First-principles data

* Fr3NaBrCl3 [Amm2]: r²SCAN mean atomic volume 41.0 A^3/atom
* HfZr2VTe8 [P2/m, monoclinic]: HSE06+D3(BJ) mean atomic volume 27.0 A^3/atom
* Pt5Cu [Cmmm, orthorhombic]: WC mean atomic volume 14.6 A^3/atom
* Pd2Si (palladium silicide) [P6_3/mmc, hexagonal], at 5 GPa: PBEsol mean atomic volume 13.5 A^3/atom [measured: Pd2Si (P-62m) at ambient pressure: volume = 13.94 Å³/atom (diffraction)]